{"compound": "orthorhombic ZrO2 (zirconium(IV) oxide)", "space_group": "No. 29", "method": "rigid-ion Morse (force field)", "atomic volume [Å³/atom]": 11, "lab value": "volume = 11.28 Å³/atom (diffraction)"}
{"compound": "tetragonal AlCu2N2I", "space_group": "No. 119", "system": "(100) face, 3.8-Å-thick slab", "method": "DFT (PBE)", "computed Eg [eV]": 0.0}
{"compound": "monoclinic ordered MoSSe0.5Te0.5", "space_group": "No. 8", "system": "two-dimensional structure, 1-layer", "method": "PBE+D3(BJ)", "energy of cleavage [J m⁻²]": 0.6}
{"compound": "chalcopyrite MgSiAs2", "space_group": "I-42d", "method": "DFT (PBEsol)", "atomic volume [Å³/atom]": 23}
{"compound": "alpha-PdBi2", "system": "(001) face, 16.8-Å-thick slab", "method": "DFT (PBE)", "surface energy per unit area [J m⁻²]": 0.4}
{"compound": "rhombohedral ZnScInO4", "space_group": "No. 160", "system": "(11-20) face, 6.8-Å-thick slab", "method": "DFT (PBEsol)", "computed Eg^dir [eV]": 1.860}
{"compound": "TiO2-II", "space_group": "Pbcn", "system": "(001) surface, 7.3 Å film", "method": "SevenNet-0 (machine-learned potential)", "surface energy per unit area [J m⁻²]": 1.0, "lab value": "TiO2 (rutile, P42/mnm): mean surface energy = 2.2 J/m² (calorimetry)"}
{"compound": "monoclinic GeSi2N4", "space_group": "No. 6", "system": "neutral missing N atom (v_N) (site 1 of 8), simulation box of 28 atoms", "method": "DFT (PBEsol)", "remark": "doubtful: the moment doesn't fit the electron count, so bands are partly filled on this k-mesh", "total spin magnetic moment of the cell [μ_B]": 0.874, "maximum site-projected spin moment [μ_B]": 0.178}
{"compound": "CsCl-type CsI", "space_group": "Pm-3m", "system": "(110) surface, 16.5 Å film", "method": "HSE06@PBE", "computed Eg^dir [eV]": 4.236, "lab value": "CsI (Pm-3m): band gap = 6.0 eV (approximate, undoped)"}
{"compound": "monoclinic ordered NbW0.5Mo0.5S4", "space_group": "No. 8", "system": "two-dimensional structure, layer count 2", "method": "PBE+D3(BJ)", "average distance from each atom to its closest neighbor [Å]": 2.418, "geometric thickness (center to center of the outermost atoms) [Å]": 9.051, "average interlayer spacing [Å]": 5.896}
{"compound": "rock-salt caesium chloride", "system": "Rb on the Cs site (Rb_Cs), sublattice concentration 1/16", "method": "HSE06@PBE", "computed width of the largest electronic gap close to EF [eV]": 6.154, "computed energy separation between the highest filled and lowest empty states [eV]": 6.154, "lab value": "undoped CsCl (CsCl type, Pm-3m): band gap = 8.3 eV (mostly low-temperature values)"}
{"compound": "tetragonal ordered ZrGe0.5Si0.5O4", "space_group": "No. 115", "system": "Sb on the Zr site (Sb_Zr), sublattice concentration 1/4", "method": "DFT (r2SCAN)", "remark": "doubtful: it includes the strain energy of another functional's geometry", "energy of substitution [eV]": 7.8}
{"compound": "orthorhombic MgLi2", "space_group": "No. 63", "method": "r2SCAN+D3(BJ)", "atomic volume [Å³/atom]": 20}
{"compound": "rhombohedral GaS (gallium monosulfide)", "space_group": "No. 166", "system": "two-dimensional structure, layer count 2", "method": "vdW-DF", "ionization potential (IP) [eV]": 5.8, "lab value": "GaS (P63/mmc): ionisation energy = 6.5 eV (ultraviolet photoemission in ultrahigh vacuum)"}
{"compound": "Cu3Sn", "space_group": "P63/mmc", "system": "(0001) surface, 4.2 Å film", "method": "MS2", "N(E) within ~0.2 eV of EF [states/eV per atom]": 0.519}
{"compound": "trigonal W2Nb3C2N3", "space_group": "No. 156", "system": "B on the C site (B_C) (site 1 of 2), 25% B-doped", "method": "DFT (PBE)", "N(E) within ~0.4 eV of EF [states/eV per atom]": 0.257}